First-principles data

formula & space group & case & method & atomic volume [Å³ per atom] & observed \\
\hline
tetragonal CsAs$_4$F$_{13}$ & #82 & - & PBE+D3(BJ) & 17 & volume 17.10 Å³/atom (200 K, diffraction) \\
orthorhombic TiWSi$_4$ & #38 & -3.6% biaxial strain in the (001) plane & DFT (PBEsol) & 13 & - \\
orthorhombic Cd$_2$HgS$_3$ & #44 & - & DFT (PBE) & 26 & - \\
ScInN2 & C2/m & - & WC & 12 & - \\